Calculated properties

- In2Ga3BSb6 [Pmm2]: r2SCAN+SOC electronic density of states near the Fermi level (within about 0.4 eV) 0.070 states/eV per atom
- CdZn3S4 [P-4m2], on the lattice of CdZn3Se4: r2SCAN calculated minimum direct band gap 1.715 eV; vs measured: Cd0.25Zn0.75S (alloy, P63mc): band gap 3.2 eV (film, optical absorption)
- PbZn3Se2Te2 [Cm], lattice fixed to that of CdZn3Se2Te2: PBEsol+D3(BJ) calculated bandgap 0.4 eV
- Mg3ZnSe4 [R-3m]: PBEsol hole eff. mass (directional harmonic avg.) 0.563 m₀, polycrystalline shear modulus in the Voigt-Reuss-Hill approximation 41.08 GPa, Hill Young's modulus E_H 102.8 GPa, elastic stiffness coefficient c11 124.1 GPa, elastic stiffness coefficient c12 43.45 GPa